Simulation summary

crystal	symmetry	case	lab value	theory	remark	computed minimum direct energy gap [eV]
Mg3H4O5	P-3m1	-	-	r2SCAN+D3(BJ)	-	4.824
ordered Sc$_{0.75}$In$_{0.25}$N	Cmmm	under uniaxial strain of -2% in the [001] direction	-	GW (G₀W₀@PBE)	-	1.705
ordered Zr$_{0.5}$Ti$_{0.5}$SnS$_4$	-	two-dimensional structure, strained -1.5% along both in-plane axes	-	HSE06	-	0.896
CaCl2	Fm-3m	-	CaCl2 (Pnnm): band gap = 10.5 eV (single crystal, XPS and quantum yield)	PBEsol	-	4.713
SrPbO$_2$ (strontium lead oxide)	Pma2	lattice parameters set to BaPbO$_2$ values	-	r²SCAN	-	2.020
GaAl3As4	Amm2	+1.2% biaxial strain in the (100) plane	unstrained Ga0.25Al0.75As (alloy, F-43m): smallest direct gap = 2.42 eV (300 K, Schottky barrier photoresponse)	HSE06@PBE	-	1.724
Ga$_2$AlPAs$_2$	Pm	-	-	GW (G₀W₀@PBEsol)	-	1.812
Ge3Si5	Amm2	-2.4% uniaxial strain along [010], other dimensions held	-	PBEsol	-	0.265
ordered In$_{1.5}$Al$_{0.5}$O$_3$	R3	+1.6% (0001) biaxial strain	-	HSE06@PBE	-	3.257
In4HfZrSi2O14	Cm	on the lattice of Y4HfZrSi2O14	-	SCAN	-	3.130
Li$_2$TiWO$_6$ (lithium titanium tungsten oxide)	R3	-	-	HSE06	-	4.248
cubic diamond (C)	-	-	smallest direct gap = 7.2 eV (diamond, 298 K)	HSE06	-	7.077
ordered Mg$_{0.2}$Cd$_{0.8}$Se$_{0.4}$Te$_{0.6}$	I$\bar{4}$m2	-	-	HSE06	-	1.655
SnCO4	Cc	-	-	LDA	-	1.671
ordered Cd$_{0.25}$Zn$_{0.75}$O	Cm	-	Cd0.25Zn0.75O (alloy, P63mc): band gap = 2.46 eV (film, near-band-edge luminescence)	PBE	-	0.319
NiAs-type MgTe	P63/mmc	+2% biaxial strain in the (10-10) plane, other dimensions held	unstrained MgTe (F-43m): band gap = 3.6 eV	HSE06@PBE	-	2.651
Pb4SSe3	I4/mmm	+2.25% uniaxial strain along [001]	-	PBEsol	-	0.168
rutile GeO$_2$	-	-	band gap = 4.68 eV (rutile)	PBEsol	-	1.597
ordered AlP$_{0.25}$As$_{0.5}$Sb$_{0.25}$	R3m	under uniaxial strain of +1% in the [0001] direction	-	GW (G₀W₀@PBEsol)	-	1.609
YSc$_6$InN$_8$ (yttrium scandium indium nitride)	Pm	-	-	HSE06	-	1.222
Li8HfO6	R-3	at 2.5 GPa	-	PBE0@PBE	-	8.379
ordered Ge$_{0.25}$Si$_{0.75}$O$_2$	P2/m	-	-	PBE0	-	6.170
ordered Ba$_{0.5}$Ca$_{0.5}$HfO$_3$	P4/mmm	under 10 GPa pressure	-	PBEsol	-	3.858
Mg3Zn2S5	Immm	-1% uniaxial strain along [010]	-	HSE06@PBE	-	2.297
19H-SiC	-	-2.4% (0001) biaxial strain	unstrained SiC (3C, F-43m): smallest direct gap = 6.0 eV (298 K)	PBE	-	3.047
ordered In$_{0.5}$Ga$_{1.5}$O$_3$	R3	-1.5% (0001) biaxial strain	In0.5Ga1.5O3 (alloy, monoclinic beta-Ga2O3 type (dominant), C2/m): band gap = 4.55 eV (film)	HSE06@PBE	-	4.315
HfSi3O8	C2	-	-	HSE06@PBE	-	6.896
Sb4SeTe5	Cm	at 1 GPa	-	LDA	doubtful: the gap is so narrow that the bands may be crossed or inverted	0.035
AlAsO4	P3121	+2% biaxial strain in the (0001) plane	-	HSE03	-	5.427
Ge3Si3N8	Cc	-1.5% biaxial strain in the (100) plane, other dimensions held	-	HSE06@PBE	-	5.239
Al$_3$P$_2$Sb	P3m1	-	-	HSE06	-	1.467
ordered W$_{0.5}$Mo$_{0.5}$O$_3$	Pmm2	under uniaxial strain of +1.5% in the [001] direction	-	PBEsol	-	0.668